First-principles data

Within PBEsol0, hexagonal Sc2ZnSnO6 [P-6m2] (lattice parameters set to Sc2CdSnO6 values) is found to have a theoretical electronic band gap of 2.01 eV.
Within PBEsol, tetragonal CdCu4O5 [I-4m2] is found to have a theoretical electronic band gap of 0.00 eV.
trigonal TiS2 (titanium disulfide) [P-3m1] was studied in MS2, where its theoretical electronic band gap equals 0.00 eV. Experiment gives it an optical gap of 0.7 eV (C6 (CdI2 type), 298 K, near-stoichiometric, slightly Ti-rich).
Within PBE, monoclinic Ni4B3 ((100) biaxial strain, ε = -2%) is found to have a theoretical electronic band gap of 0.00 eV.
Within PBE0@PBE, orthorhombic Hf2GeSiO8 [Cmm2] is found to have a theoretical electronic band gap of 5.43 eV.
NaAgIn2S4 [C2/m] was studied in HSE06@PBE, where its theoretical electronic band gap equals 1.96 eV.
A 2D slab of CrGeTe3 (chromium germanium telluride) (biaxially strained in plane by -1.2%) was studied in LDA (remark: doubtful: the gap is so narrow that the bands may be crossed or inverted), where its theoretical electronic band gap equals 0.03 eV.
trigonal Si2GeSn [P3m1] (at p = 1 GPa) was studied in r²SCAN (remark: doubtful: the gap is so narrow that the bands may be crossed or inverted), where its theoretical electronic band gap equals 0.11 eV.
orthorhombic SiGe [Pmma] ((010) biaxial strain, ε = +1%) was studied in PBEsol, where its theoretical electronic band gap equals 0.15 eV. Measurements on Si0.5Ge0.5 (alloy, amorphous) find an optical gap of 1.43 eV (film, hydrogenated a-Si,Ge:H, about 50 at.% Ge, magnetron sputtered, Tauc plot).
Within TPSS, β-silicon nitride [P63/m] is found to have a theoretical electronic band gap of 4.44 eV. Experimentally, Si3N4 (amorphous) has a band gap of 5.0 eV (approximate value).
Within PBE0, wurtzite AlN [P63mc] (on the lattice of GaN) is found to have a theoretical electronic band gap of 5.57 eV. In experiments on unstrained AlN (wurtzite, P63mc), the band gap is 6.2 eV (298 K).
Within PBE, Pb2ZrSnO6 [I4mm] is found to have a theoretical electronic band gap of 2.40 eV.
orthorhombic Na4AgF3Br2 [Immm] was studied in PBE0+D4, where its theoretical electronic band gap equals 3.70 eV.
CaAl2Si2-type BaMg2As2 was studied in GLLB-SC, where its theoretical electronic band gap equals 2.33 eV.
WNbS3Te [P-6m2] (-1.6% uniaxial strain along [11-20]) was studied in PBE+D3(BJ), where its theoretical electronic band gap equals 0.00 eV.
Within optB88-vdW, orthorhombic PdS2 (palladium disulfide) [Pbca] ((010) biaxial strain, ε = +1.6%) is found to have a theoretical electronic band gap of 0.00 eV. When unstrained PdS2 (Pbca) is measured, the band gap is 0.8 eV (powder, upper end of quoted experimental range 0.7-0.8 eV).
Within rSCAN, tetragonal Fe2CoNi [P4/mmm] is found to have a theoretical electronic band gap of 0.00 eV.
Within GW (G0W0@PBE), cubic Rb2TaNbO6 [Fm-3m] (lattice parameters set to K2TaNbO6 values) is found to have a theoretical electronic band gap of 2.59 eV.
Cr3CN2 [P-3m1] was studied in PBEsol, where its theoretical electronic band gap equals 0.00 eV.
Within HSE06, tetragonal Pb2SnTiO6 [P4mm] (uniaxial strain ε = -3% along [100]) is found to have a theoretical electronic band gap of 3.41 eV.
monoclinic HfWSi4 [C2/m] was studied in r²SCAN, where its theoretical electronic band gap equals 0.00 eV.
trigonal AlBN2 [P3m1] was studied in mBJ, where its theoretical electronic band gap equals 5.28 eV.
Within HSEsol, 4H-zinc sulfide [P63mc] (initial symmetry P63mc) is found to have a theoretical electronic band gap of 3.39 eV. When ZnS (P63mc) is measured, the band gap is 3.85 eV (4H).
monoclinic SiGe7 [Cm] was studied in PBEsol, where its theoretical electronic band gap equals 0.00 eV.